Compound	Space group	System	Theory	V/N [Å³ per atom]	experimental value
hexagonal CaZn3Al2	P6/mmm	-	r²SCAN	17.8	-
monoclinic Zr3PS4	C2/m	-	r²SCAN	22.6	-
rhombohedral AcInO3	R3c	-	r²SCAN	14.7	-
orthorhombic Hf2AgB3	Cmcm	-	r²SCAN	11.9	-
trigonal CrFe2	P-3m1	-	r²SCAN	11.4	-
monoclinic W3SbSe5	Cm	-	r²SCAN+rVV10	20.9	-
orthorhombic Tb3Pd3Ga8	Cmcm	-	r²SCAN	18.2	-
tetragonal Ca3CdO4	I4/mmm	-	r²SCAN	13.6	-
hexagonal Ba2La3Pd9P7	P-6	-	r²SCAN+rVV10	19.1	-
ThCo2Si2	I4/mmm	-	r²SCAN	15.7	-
Al3VO6	P2/c	-	r²SCAN+U	8.9	-
monoclinic Mn3Ge2O10	Cm	-	r²SCAN	12.2	-
Ca7Ag16CdTe16	P2/m	-	HSEsol	26.4	-
triclinic Au2SiS3	P-1	-	r²SCAN+rVV10	24.8	-
rhombohedral Th2HfTe6	R-3	-	r²SCAN+D4	37.5	-
tetragonal Pt2Si3	P-4m2	-	r²SCAN	17.6	-
trigonal Lu3O	P-3m1	-	r²SCAN	23.8	-
tetragonal HgSnAs2	P-4m2	-	r²SCAN+rVV10	28.1	-
rhombohedral (NH4)6Tl3Mg8RuF27	R3	no spin	HSE06	9.0	-
monoclinic GaWO4F	C2/c	-	r²SCAN	14.0	-
orthorhombic Ag3TaTe2Se2	Cmm2	-	r²SCAN	31.7	-
orthorhombic Na3Dy4Cu24PdO32	Imm2	-	r²SCAN+U	10.8	-
hexagonal Pr(SeH)Se	P6_3/m	-	r²SCAN	22.4	-
triclinic AuIn3O6	P-1	-	r²SCAN	12.4	-
tetragonal BaZn(CN2)2	I-42d	-	r²SCAN	15.2	BaZn(CN2)2 (Pbca): volume = 15.29 Å³/atom (293 K, diffraction)
monoclinic TiSn5O12	P2/c	-	r²SCAN+rVV10	11.5	-
monoclinic TaReO6	Pc	-	r²SCAN	13.6	-
monoclinic AgVP2S6	P2/c	-	r²SCAN+rVV10	20.5	volume = 20.47 Å³/atom (diffraction)
tetragonal Ag2Hg2SiS5	P-4	-	r²SCAN	23.1	-
Rh4Ga3Sn	P4/mmm	-	PBEsol	14.3	-
trigonal Zr7Ga4C5	P-3m1	-	r²SCAN	15.6	-
CaC2-III	-	-	r²SCANh	16.1	CaC2 (P-1): volume = 16.32 Å³/atom (diffraction)